Benchmark for CuCdVO4 (Cmcm)

Volume
- calculated, r²SCAN+U: 12.54 Å³/atom
- calculated, DFT-PBEsol: 12.3 Å³/atom
- calculated, PET-MAD-S 1.6 (machine-learned potential): 12.52 Å³/atom
- calculated, PBE+U: 13.19 Å³/atom
- calculated, r²SCANh: 12.44 Å³/atom
- calculated, DFT (LDA): 12.01 Å³/atom
- calculated, r²SCAN+U+rVV10: 12.38 Å³/atom
- calculated, r²SCAN+rVV10: 12.31 Å³/atom
- calculated, DFT-r2SCAN: 12.47 Å³/atom
- calculated, r²SCAN-L: 12.71 Å³/atom
- calculated, r²SCAN+D3(BJ): 12.31 Å³/atom
- lab: 12.72 Å³/atom (diffraction)